DFT results

DFT-PBE run on CoNa₃O₃ (#217), ε = -2.25% along [001], all other strain components zero finished: largest spin moment on one atom = 2.668 μB, energy relative to the unstrained cell = 2.028 meV/atom, uniaxial stress, positive in tension = -1.660 GPa
DFT (LDA) run on HfO₈V₂W (#65), antiferromagnetic order between adjacent (001) planes finished: largest spin moment on one atom = 1.317 μB
DFT-r2SCAN run on LiMn2Ge3O9 (P-1) finished: largest spin moment on one atom = 4.540 μB
DFT-r2SCAN run on CdMnSe₂ (#122) finished: largest spin moment on one atom = 4.330 μB
PBE+U run on Mg3CoF8 (Cmmm) finished: largest spin moment on one atom = 2.749 μB
PBEsol+U run on CoTe₂Zn (#115), -1.5% (001) biaxial strain finished: largest spin moment on one atom = 2.267 μB
PBE+U run on CoFeMg₈O₁₀ (#8) finished: largest spin moment on one atom = 3.720 μB
PBE+U run on Co₂Na₆O₅ (#136) finished: largest spin moment on one atom = 2.490 μB
TPSS run on Cl₁₀CoCs₆Zn (#121), [110] axis strained uniaxially by -2.4% finished: largest spin moment on one atom = 2.398 μB
HSE03 run on ordered TiCl₁.₅I₁.₅ (#38) finished: largest spin moment on one atom = 0.000 μB
DFT (LDA) run on Ga₄Mn (#229) finished: largest spin moment on one atom = 0.831 μB; vs experiment: ordered moment 0.8 μB (for Mn, at 1.5 K, by neutron powder diffraction, on a polycrystal)
PBE+U run on Mn₂O₇Rb₂Sb₂ (#44) finished: largest spin moment on one atom = 3.940 μB
DFT-r2SCAN run on Ba₆O₁₈TiV₅ (#1) finished: largest spin moment on one atom = 1.700 μB
DFT-PBE run on Ni3InSn (Pnma) finished: largest spin moment on one atom = 0.000 μB
HSE06@PBE run on Na4RuIrO6 (C2), +1% uniaxial strain along [100] finished: largest spin moment on one atom = 1.524 μB
DFT-PBE run on O3-type CrNaS₂ finished: largest spin moment on one atom = 2.759 μB; vs experiment: ordered moment 3 μB (O3-type layered, rhombohedral, for Cr, quoted experimental value)
PBE+U run on B₃FeMgO₇ (#67) finished: largest spin moment on one atom = 4.300 μB
DFT-HSE06 run on HfSe₄V (#65), [100] axis strained uniaxially by +1% finished: largest spin moment on one atom = 1.788 μB
WC run on CuMnSb (I-4m2) finished: largest spin moment on one atom = 3.875 μB; vs experiment: CuMnSb (cubic, F-43m): ordered moment 3.9 μB (for Mn, 4.2 K)
PBE+U run on CrNaSe₂ (#166), +3% biaxial strain in (0001), no Poisson relaxation finished: largest spin moment on one atom = 3.405 μB; vs experiment: unstrained CrNaSe2 (R-3m): ordered moment 2.3 μB (for Cr, neutron diffraction)
DFT-PBEsol run on Cr₂LaO₆Y (#146), [0001] axis strained uniaxially by +2% finished: largest spin moment on one atom = 2.421 μB
DFT-HSE06 run on NiSbSc (#216), in the LuNiSb lattice finished: largest spin moment on one atom = 0.000 μB
rSCAN run on F₆K₃Mo (#225), at 15 GPa finished: largest spin moment on one atom = 2.577 μB
DFT-PBE run on BRe₂V₃ (#213) finished: largest spin moment on one atom = 0.000 μB
HSE03 run on FeI₂, sheet (remark: doubtful: the run may have ended in a false, metastable or unconverged electronic or spin state) finished: largest spin moment on one atom = 3.578 μB
DFT-PBEsol run on NiPt6Ga (P4/mmm) (remark: doubtful) finished: largest spin moment on one atom = 0.464 μB
DFT (LDA) run on NiPS₃ (#12) finished: largest spin moment on one atom = 1.031 μB; vs experiment: ordered moment 1.05 μB (monoclinic layered honeycomb, for Ni, quoted from earlier experiment)
DFT-PBEsol run on Ag₃BGd (#221) finished: largest spin moment on one atom = 6.793 μB
PBEsol+U run on Mn2SeTe (P2/m) finished: largest spin moment on one atom = 4.542 μB
DFT-PBE run on Cr₂Ge₂Sr₃ (#57) finished: largest spin moment on one atom = 3.640 μB
DFT-r2SCAN run on ilmenite-type MnSnO3 (R-3) (remark: not the ground state) finished: largest spin moment on one atom = 4.529 μB
DFT-r2SCAN run on Ba₂O₆VW (#225) finished: largest spin moment on one atom = 2.350 μB